## hexagonal magnesium boronitride
GW (G0W0@PBEsol) results
calculated widest DOS gap near the Fermi level EF: 2.654 eV
calculated HOMO-LUMO energy gap ΔEHL: 2.654 eV

## In₅P₂As₂Sb (No. 8)
PBE0 results
calculated widest DOS gap near the Fermi level EF: 1.009 eV
calculated HOMO-LUMO energy gap ΔEHL: 1.009 eV

## wolframite-type indium orthovanadate (No. 13), zirconium substituting for indium, 1 in 4
r²SCANh results
calculated widest DOS gap near the Fermi level EF: 1.581 eV
calculated HOMO-LUMO energy gap ΔEHL: 1.044 eV
cell spin magnetic moment: 1 μB
maximum atom-resolved spin moment: 0.947 μB

## In₇GaSe₆S₂ (No. 1)
LDA results
calculated widest DOS gap near the Fermi level EF: 0.332 eV
calculated HOMO-LUMO energy gap ΔEHL: 0.332 eV

## anti-K2NiF4-type Ca₄Bi₂O, sulfur substituting for oxygen, 1 in 5
r²SCAN results
calculated widest DOS gap near the Fermi level EF: 1.227 eV
calculated HOMO-LUMO energy gap ΔEHL: 1.227 eV

## BeHgS₂ (No. 160), antimony substituting for mercury, 1 in 13
r²SCAN results
calculated widest DOS gap near the Fermi level EF: 1.273 eV
calculated HOMO-LUMO energy gap ΔEHL: 0.000 eV

## MgZnSn2As4 (I-4)
HSE06 results
calculated widest DOS gap near the Fermi level EF: 1.056 eV
calculated HOMO-LUMO energy gap ΔEHL: 1.056 eV

## In₅P₂AsSb₂ (No. 8)
HSE06 results
calculated widest DOS gap near the Fermi level EF: 0.236 eV
calculated HOMO-LUMO energy gap ΔEHL: 0.236 eV

## Al5AsSb4 (I-4), neutral H interstitial, 40-atom cell
HSE06 results
calculated widest DOS gap near the Fermi level EF: 0.903 eV
calculated HOMO-LUMO energy gap ΔEHL: 0.663 eV
cell spin magnetic moment: 1 μB
maximum atom-resolved spin moment: 0.325 μB

## In₂AlBSb₄ (No. 25), zinc substituting for indium, 1 in 8
HSE06 results
calculated widest DOS gap near the Fermi level EF: 0.222 eV
calculated HOMO-LUMO energy gap ΔEHL: 0.000 eV

## MgCu2SiS4 (Pmn21), Hf substituting for Mg, 1 in 4
HSE06 results
calculated widest DOS gap near the Fermi level EF: 2.191 eV
calculated HOMO-LUMO energy gap ΔEHL: 0.697 eV
experimental value: undoped MgCu2SiS4 (Pmn21): band gap 3.2 eV (powder, UV/Vis/NIR diffuse reflectance)

## kesterite Cu2ZnSnSe4 (I-4), Cr substituting for Sn, 12.5% Cr
HSE06 results
remark: doubtful: the k-mesh, or the interpolation on it, may be too coarse
calculated widest DOS gap near the Fermi level EF: 0.875 eV
calculated HOMO-LUMO energy gap ΔEHL: 0.875 eV
experimental value: undoped Cu2ZnSnSe4 (I-4): band gap 1.0 eV